DFT results

Task: estimate the WC result for CuZr2Sb3 [P-4m2, #115].
Answer: volume 21 Å³ per atom
When it is measured, the volume is 22.51 Å³/atom (diffraction).

Task: estimate the vdW-DF2 result for OCl2 [I4_1/amd, #141] (at 1 GPa).
Answer: volume 21 Å³ per atom

Task: estimate the r²SCAN+rVV10 result for In2SnF4 [I4/mmm, #139].
Answer: volume 18 Å³ per atom

Task: estimate the WC result for Mn3Ge [Pm-3m, #221] (-1.5% uniaxial strain along [001]).
Answer: volume 12 Å³ per atom